compound, symmetry, theory, atomic volume [Å³ per atom], measured
Pt8Al21, "I41/a, No. 88", r2SCAN, 15.5, -
AgTaO(SeO3)2, "Cmcm, No. 63", r2SCAN+rVV10, 13.7, "volume = 13.96 Å³/atom (293 K, diffraction)"